As measured, BiTeI (trigonal polar layered, P3m1) has a band gap of 0.36 eV (optical spectroscopy).
Task: estimate the HSE06 hybrid DFT result for bismuth telluroiodide (BiTeI) (space group P6<sub>3</sub>mc).
Answer: theoretical band gap 1.71 eV